Calculated properties

GGA-PBEsol predicts that a (112̄0)-oriented surface of trigonal ZrSiC₂ (P3m1, no. 156) (slab thickness = 6.6 Å) (remark: doubtful: the cells may differ in a second way, such as a distortion that only some of them made, so their differences needn't come from the stated change) has an electron affinity of 3.06 eV.

LDA gives monoclinic Sn₂Ge₂Se₃Te (Pm, no. 6) a formation energy of -0.26 eV per atom.

GGA-PBEsol gives a (112̄0)-oriented surface of rhombohedral TiTaC (R3m, no. 160) (slab thickness = 4.6 Å) a density of states within about 0.2 eV of the Fermi level of 1.004 states/eV per atom.

GGA-PBE gives a (101̄1)-oriented surface of hexagonal close-packed zirconium (slab thickness = 9.9 Å) a work function of 3.83 eV. Experimentally, Zr (P63/mmc) has a work function of 4 eV (approximate mid-value of reported values).

PET-OMAD-S (machine-learned potential) predicts that orthorhombic HfTi₃N₂ (Amm2, no. 38) has a lowest optical phonon at the zone centre (negative if imaginary) of 94.42 cm⁻¹.

GGA-PBE gives Ga_Pt in rhombohedral CoPtSi₄ (R3̄m, no. 166) (14.3% Ga substitution) a density of states within about 0.4 eV of the Fermi level of 0.234 states/eV per atom.

GGA-PBEsol predicts that the (100) surface of Na5Cl3Br2 (C2/m) (18.2 Å film) has an electron affinity of 2.03 eV.

GGA-PBEsol predicts that a (001)-oriented surface of monoclinic CoPtSi₂ (P2₁, no. 4) (slab thickness = 14.4 Å) has a calculated band gap of 0.00 eV.

SevenNet-l3i5 (machine-learned potential) predicts that hexagonal MgFeB₄ (P6/mmm, no. 191) has a bulk modulus of 237 GPa.

GGA-PBE predicts that a (010)-oriented surface of monoclinic Pb₅S₄Se (C2/m, no. 12) (slab thickness = 4.3 Å) has an ionization potential of 4.83 eV.

r²SCAN gives Li2TaNbO6 (R3) a highest zone-centre vibration of the computed cell of 902.5 cm⁻¹ and an energy of mixing from LiNbO3 and LiTaO3 in the R3c structure of 1.969 meV/atom.

GGA-PBE gives a (100)-oriented surface of orthorhombic In₃P₂As (Imm2, no. 44) (slab thickness = 8.4 Å) an ionization potential of 5.00 eV.

vdW-DF gives a (112̄0)-oriented surface of trigonal CdZn₂S₂Se (P3m1, no. 156) (slab thickness = 7.9 Å) an ionization potential of 6.01 eV.

MACE-MPA-0+D3(BJ) (machine-learned potential) predicts that orthorhombic MgZnSiO₄ (I2₁2₁2₁, no. 24) has an elastic Debye temperature of 472.3 K.

PBE+U gives a (100)-oriented surface of monoclinic hafnium titanate (P2₁, no. 4) (slab thickness = 14.8 Å) (remark: doubtful: it includes the strain energy of another functional's geometry) a surface energy of 1.36 J/m².

GGA-PBEsol gives neutral Zn_Ni (next to 8 Fe and 4 Ni) in orthorhombic Fe₂Ni₃Zn (Pmmm, no. 47) (36 atoms per supercell) a density of states within about 0.4 eV of the Fermi level of 0.752 states/eV per atom, a spin polarisation near the Fermi level of -33.84 %, a net spin moment of the cell of 37.27 μB and a largest spin moment on one atom of 2.472 μB.

GGA-PBEsol predicts that the (010) surface of TaNbP2 (Pmm2) (8.3 Å film) has a surface energy of 3.02 J/m².

r²SCAN+rVV10 predicts that rhombohedral SnPbZrTiO₆ (R3m, no. 160) has a bulk modulus of 137 GPa.

GGA-PBE predicts that CaCo2As2 (I4/mmm) has a lattice constant a of 4.017 Å, a lattice constant c of 10.26 Å, a density of 6.173 g/cm³, a mean distance to the nearest neighbour of 2.496 Å and a shortest distance between two atoms of 2.330 Å. As measured, it has c = 10.273 Å (ThCr2Si2-type collapsed tetragonal, x-ray diffraction).

GGA-PBE gives a (110)-oriented surface of tetragonal niobium monophosphide (I4₁md, no. 109) (slab thickness = 5.9 Å) (remark: doubtful: it includes the strain energy of another functional's geometry) a surface energy of 2.20 J/m².

GGA-PBE gives PdAuSn8 (C2) a lattice constant a of 6.591 Å, a lattice constant b of 11.72 Å and a lattice constant c of 6.630 Å.

GGA-PBEsol predicts that neutral V_Cu in trigonal Cu₂GaInO₄ (P3̄m1, no. 164) (32-site supercell, all Δμ = 0 relative to the elemental phases) has a formation energy of 1.18 eV.

r²SCAN predicts that monoclinic Ga₃AlP₂Sb₂ (Cm, no. 8) has a lattice constant a of 15.18 Å, a lattice constant b of 4.091 Å and a lattice constant c of 7.080 Å.

MACE-MPA-0 (machine-learned potential) gives a (112̄0)-oriented surface of rhombohedral InBP₂ (R3m, no. 160) (slab thickness = 7.2 Å) a surface energy of 0.05 J/m².